When Co3 Pt1 (I4/mmm) is calculated with DFT-PBEsol, the lattice constant a is 3.606 Å, the lattice constant c is 14.40 Å, the density is 13.19 g/cm³, the mean distance to the nearest neighbour is 2.547 Å, the shortest distance from Co to its first shell of neighbours is 2.546 Å and the longest distance from Co to its first shell of neighbours is 2.550 Å. We ran DFT-HSE06 on Cu1 N2 P1 (I-42d) ((001) in-plane biaxial strain of -2.4%) and found that its lattice constant a is 4.375 Å, its lattice constant c is 7.808 Å, its density is 5.446 g/cm³, its mean distance to the nearest neighbour is 1.743 Å, its shortest distance from Cu to its first shell of neighbours is 2.075 Å and its longest distance from Cu to its first shell of neighbours is 2.075 Å. As measured, unstrained Cu1 N2 P1 (I-42d) has a = 4.503, c = 7.616 Å (powder X-ray diffraction). We ran DFT-PBEsol on Sc2NO (R-3m) and found that its lattice constant a is 3.139 Å, its lattice constant c is 15.45 Å, its density is 4.529 g/cm³ and its mean distance to the nearest neighbour is 2.207 Å. We ran HSE06+D3 on C1 O2 (Pbcn) (at a pressure of 4 GPa) and found that its lattice constant a is 4.469 Å, its lattice constant b is 5.881 Å, its lattice constant c is 5.473 Å, its density is 2.033 g/cm³, its mean distance to the nearest neighbour is 1.160 Å and its shortest distance from C to its first shell of neighbours is 1.160 Å. Experimentally, C1 O2 (solid, Pa-3) at ambient pressure has a density of 1530 kg/m³ (194 K). We ran DFT-HSE06 on CuInSi2O6 (R3) (-0.5% biaxial strain in the (0001) plane) and found that its lattice constant a is 4.772 Å, its lattice constant c is 14.69 Å, its density is 5.684 g/cm³, its mean distance to the nearest neighbour is 1.823 Å, its shortest distance from Si to its first shell of neighbours is 1.763 Å and its longest distance from Si to its first shell of neighbours is 1.812 Å. When IrSn2 (Fm-3m) is calculated with DFT-r2SCAN, the lattice constant a is 6.374 Å, the density is 11.02 g/cm³, the mean distance to the nearest neighbour is 2.760 Å, the shortest distance from Ir to its first shell of neighbours is 2.760 Å and the longest distance from Ir to its first shell of neighbours is 2.760 Å. Measurements on it find a = 6.34 Å (fluorite, 298 K). When C5 Cr1 Mo2 W2 (Amm2) ((001) in-plane biaxial strain of -4.5%) is calculated with DFT-r2SCAN, the lattice constant a is 2.673 Å, the lattice constant b is 2.754 Å, the lattice constant c is 25.56 Å, the density is 11.85 g/cm³, the mean distance to the nearest neighbour is 2.104 Å and the shortest distance from C to its first shell of neighbours is 2.051 Å. When Au6 Cu5 (Immm) is calculated with DFT-r2SCAN (remark: doubtful), the lattice constant a is 4.044 Å and the lattice constant c is 12.03 Å. We ran DFT-r2SCAN on Ge2 Pt2 Zn1 (P-3m1) (at a pressure of 4 GPa) and found that its lattice constant a is 4.285 Å, its lattice constant c is 5.137 Å, its density is 12.21 g/cm³, its mean distance to the nearest neighbour is 2.524 Å, its shortest distance from Pt to its first shell of neighbours is 2.492 Å and its longest distance from Pt to its first shell of neighbours is 2.653 Å. We ran DFT-PBEsol on Co6N (P-31m) (spins alternating (0001) planes) and found that its lattice constant a is 4.309 Å, its lattice constant c is 4.180 Å, its density is 9.082 g/cm³ and its mean distance to the nearest neighbour is 1.827 Å. When Nb3Ni4 (I4/mmm) (+0.75% biaxial strain in the (110) plane) is calculated with DFT-r2SCAN, the lattice constant a is 3.157 Å, the lattice constant c is 19.52 Å, the density is 8.770 g/cm³, the mean distance to the nearest neighbour is 2.574 Å, the shortest distance from Nb to its first shell of neighbours is 2.571 Å and the longest distance from Nb to its first shell of neighbours is 3.176 Å. We ran DFT-r2SCAN on Bi2 Cd1 O6 (P-31m) (at a pressure of 7.5 GPa) and found that its lattice constant a is 5.509 Å, its lattice constant c is 4.557 Å, its density is 8.685 g/cm³, its mean distance to the nearest neighbour is 2.119 Å and its mean distance from the Cd site to its 6 nearest neighbours is 2.278 Å. When MgZn2-type PuOs2 is calculated with DFT-PBEsol, the lattice constant a is 5.278 Å, the lattice constant c is 8.593 Å, the density is 20.01 g/cm³ and the mean distance to the nearest neighbour is 2.749 Å. As measured, it has a = 5.326, c = 8.665 Å (MgZn2 type) and a density of 19.2 g/cm³ (MgZn2 type, X-ray). We ran DFT-PBEsol on Co3 Fe1 Pt1 (P21/m) ((001) in-plane biaxial strain of +1.5%) and found that its lattice constant a is 5.761 Å, its lattice constant b is 3.651 Å, its lattice constant c is 5.622 Å, its density is 12.01 g/cm³, its mean distance to the nearest neighbour is 2.437 Å and its shortest distance from Co to its first shell of neighbours is 2.402 Å. When Ge2 La1 Ni2 Ti1 (P-3m1) ((0001) in-plane biaxial strain of +2%) is calculated with DFT-r2SCAN, the lattice constant a is 4.191 Å, the lattice constant c is 7.004 Å, the density is 7.005 g/cm³, the mean distance to the nearest neighbour is 2.602 Å, the shortest distance from Ge to its first shell of neighbours is 2.445 Å and the longest distance from Ge to its first shell of neighbours is 2.812 Å. When 3R-TaSe2 (R3m) (at a pressure of 4 GPa) is calculated with r²SCAN+D3(BJ), the lattice constant a is 3.401 Å, the lattice constant c is 18.41 Å, the density is 9.152 g/cm³, the mean distance to the nearest neighbour is 2.571 Å, the shortest distance from Ta to its first shell of neighbours is 2.570 Å and the longest distance from Ta to its first shell of neighbours is 2.575 Å. As measured, TaSe2 (3R, R3m) at ambient pressure has a = 3.437 Å and a density of 8.6 g/cm³. When MnCo2InN (P4/mmm) is calculated with DFT-PBEsol, the lattice constant a is 3.834 Å, the lattice constant c is 3.800 Å, the density is 8.965 g/cm³, the mean distance to the nearest neighbour is 2.067 Å, the shortest distance from N to its first shell of neighbours is 1.900 Å and the longest distance from N to its first shell of neighbours is 1.917 Å. We ran r²SCAN+D3(BJ) on C18H10Cl2O2Se2 (P-1) (at 2 GPa) and found that its lattice constant a is 3.669 Å, its lattice constant b is 8.560 Å, its lattice constant c is 11.06 Å, its density is 2.337 g/cm³, its mean distance to the nearest neighbour is 1.273 Å and its shortest distance from Cl to its first shell of neighbours is 1.734 Å. We ran DFT-r2SCAN on Ti2TaNbO8 (Pnc2) (at 12 GPa) and found that its lattice constant a is 4.863 Å, its lattice constant b is 4.478 Å, its lattice constant c is 11.59 Å, its density is 6.548 g/cm³, its mean distance to the nearest neighbour is 1.953 Å and its mean distance from the Ti site to its 6 nearest neighbours is 1.982 Å. When Ti4CoNi3Si4 (Pm) (-1.5% uniaxial strain along [010]) is calculated with DFT-r2SCAN, the lattice constant a is 6.156 Å, the lattice constant b is 3.587 Å, the lattice constant c is 6.985 Å, the density is 5.800 g/cm³, the mean distance to the nearest neighbour is 2.369 Å and the shortest distance from Ti to its first shell of neighbours is 2.559 Å. When Ir1 Ni4 W1 (F-43m) is calculated with DFT-r2SCAN, the lattice constant a is 6.539 Å, the density is 14.51 g/cm³, the mean distance to the nearest neighbour is 2.445 Å, the shortest distance from Ni to its first shell of neighbours is 2.312 Å and the longest distance from Ni to its first shell of neighbours is 2.312 Å. When Mn2AlSi (I4/mmm) (spins ferromagnetic) is calculated with DFT-PBEsol, the lattice constant a is 3.736 Å, the lattice constant c is 6.846 Å, the density is 5.732 g/cm³ and the mean distance to the nearest neighbour is 2.534 Å. When Mg6Ir2Ag (P-3m1) is calculated with DFT-r2SCAN, the lattice constant a is 4.558 Å, the lattice constant c is 8.488 Å, the density is 6.937 g/cm³ and the mean distance to the nearest neighbour is 2.686 Å. When Co1 In2 (Fddd) is calculated with DFT-r2SCAN, the lattice constant a is 5.161 Å, the lattice constant b is 9.487 Å, the lattice constant c is 17.68 Å, the density is 8.857 g/cm³, the mean distance to the nearest neighbour is 2.657 Å and the shortest distance from Co to its first shell of neighbours is 2.653 Å. In the lab, it shows a = 5.282, b = 9.402, c = 17.846 Å (diffraction, on the paper's own axes) and a density of 8.68 g/cm³ (CuMg2 type). When La1 O6 V2 (C2/m) ((010) in-plane biaxial strain of +1.5%) is calculated with DFT-PBEsol, the lattice constant a is 10.90 Å, the lattice constant b is 3.791 Å, the lattice constant c is 6.990 Å, the density is 4.010 g/cm³, the mean distance to the nearest neighbour is 1.814 Å and the shortest distance from V to its first shell of neighbours is 1.645 Å. We ran HSE06+D3 on C4Cl3CoO4Si (R3) (at 3 GPa) and found that its lattice constant a is 9.362 Å, its lattice constant c is 8.445 Å, its density is 2.373 g/cm³, its mean distance to the nearest neighbour is 1.465 Å, its shortest distance from C to its first shell of neighbours is 1.133 Å and its longest distance from C to its first shell of neighbours is 1.141 Å. We ran DFT-HSE06 on CsHI2 (I4/mcm) and found that its lattice constant a is 8.428 Å, its lattice constant c is 9.935 Å, its density is 3.649 g/cm³, its mean distance to the nearest neighbour is 2.437 Å, its shortest distance from I to its first shell of neighbours is 1.908 Å and its longest distance from I to its first shell of neighbours is 1.908 Å. When C6H2F4O2 (P21/c) ((010) in-plane biaxial strain of +3%) is calculated with r²SCAN+D3(BJ) (remark: doubtful), the lattice constant a is 6.740 Å, the lattice constant b is 4.540 Å, the lattice constant c is 10.27 Å, the shortest distance from F to its first shell of neighbours is 1.338 Å and the longest distance from F to its first shell of neighbours is 1.341 Å. When Pt1 S6 Ti1 V1 (Cm) ((010) in-plane biaxial strain of -1%) is calculated with r²SCAN+D3(BJ), the lattice constant a is 12.72 Å, the lattice constant b is 3.406 Å, the lattice constant c is 7.952 Å, the density is 4.900 g/cm³, the mean distance to the nearest neighbour is 2.340 Å and the shortest distance from Ti to its first shell of neighbours is 2.344 Å. When NiCu6 (R-3) is calculated with DFT-r2SCAN, the lattice constant a is 6.655 Å, the lattice constant c is 6.161 Å, the density is 9.275 g/cm³ and the mean distance to the nearest neighbour is 2.497 Å. We ran DFT-r2SCAN on Pd3 Te8 (R-3) (at a pressure of 2 GPa) and found that its lattice constant a is 9.397 Å, its lattice constant c is 10.73 Å, its density is 8.136 g/cm³, its mean distance to the nearest neighbour is 2.677 Å, its shortest distance from Te to its first shell of neighbours is 2.663 Å and its longest distance from Te to its first shell of neighbours is 3.158 Å. When Cu6 Se8 Sn1 W1 (F-43m) is calculated with DFT-r2SCAN, the lattice constant a is 11.30 Å, the density is 6.060 g/cm³ and the mean distance to the nearest neighbour is 2.421 Å.